First-principles data

Within PET-OMat-S+D3(BJ) (machine-learned potential), triclinic Cd8ZnHg3S2Se10 (P1) is found to have an incompressibility of 51 GPa.
Within MACE-MPA-0+D3(BJ) (machine-learned potential), monoclinic Ge2SiN4 (P21/m) is found to have a heat of formation of -0.56 eV per atom.
In experiments on bulk GaSb (sphalerite, F-43m), the band gap is 0.7 eV. The (001) surface of GaSb (Pa-3) (7.5 Å film) was studied in LDA, where its calculated minimum direct band gap equals 0.620 eV.
Within HSE06, the (100) surface of orthorhombic perovskite strontium zirconate (Pnma) (5.9 Å film) is found to have a calculated minimum direct band gap of 4.596 eV.
Within SevenNet-0 (machine-learned potential), orthorhombic PtNiSi2 (Pmn21) is found to have a V/N of 13.8 A^3/atom.
Substitutional Cu on the Ru site (Cu_{Ru}) (site 2 of 2) in tetragonal NbRu3 (P4/mmm) (under -1.6% of biaxial strain in the (001) plane, 1 in 24) was studied in PBEsol, where its ΔE_sub equals 0.08 eV.
monoclinic In4Ga2As2PSb3 (C2) was studied in PBEsol, where its V/N equals 28.6 A^3/atom.
A neutral Sb vacancy (V_{Sb}) (5-fold site) in orthorhombic thorium diantimonide (Cmme) (under +1.5% of biaxial strain in the (110) plane, 24-atom cell) was studied in PBEsol, where its mean outward relaxation of the nearest neighbours around the defect equals 0.080 Å and its displacement d_max of the most displaced host atom equals 0.106 Å.
Substitutional Pd on the Pt site (Pd_{Pt}) in rhombohedral PtTe (R-3m) (1 in 14) was studied in MACE-MPA-0 (machine-learned potential) (remark: doubtful: it includes the strain energy of another functional's geometry), where its ΔE_sub equals 0.17 eV.
Experimentally, Nd2Zr2O7 (Fd-3m) has a volume of 13.86 Å³/atom (diffraction). Nd2Zr2O7 (Fd-3m) was studied in MACE-MPA-0 (machine-learned potential), where its V/N equals 14.3 A^3/atom.
A free-standing 2D crystal of monoclinic TaSnS4 (P2/m) (2 layers) was studied in r2SCAN+D3(BJ), where its work function Φ equals 5.54 eV.
The (11-20) surface of rhombohedral perovskite BiAlO3 (8.0 Å film) was studied in PBE+D4, where its ionization energy equals 5.75 eV.
Within r²SCAN, orthorhombic NiSn4 (Ccce) (remark: doubtful: this method may have relaxed the cell to another structure than the given one) is found to have a heat of formation of 0.00 eV per atom.
Within SevenNet-l3i5 (machine-learned potential), the (110) surface of cubic aluminum antimonide (F-43m) (17.4 Å film) is found to have a specific surface energy of 0.47 J/m^2.
Ga2Al2N3As (Cm) was studied in LDA, where its density of states within about 0.4 eV of the Fermi energy equals 0.048 states/eV per atom.
The (11-20) surface of ferroelectric lithium niobate (R3c) (7.6 Å film) was studied in LDA, where its ionization energy equals 7.43 eV.